Simulation summary

r²SCAN gives orthorhombic silicon diselenide (C222$_1$) a cell volume per atom of 28.7 Å^3/atom. When SiSe2 (Ibam) is measured, the volume is 28.25 Å³/atom (diffraction).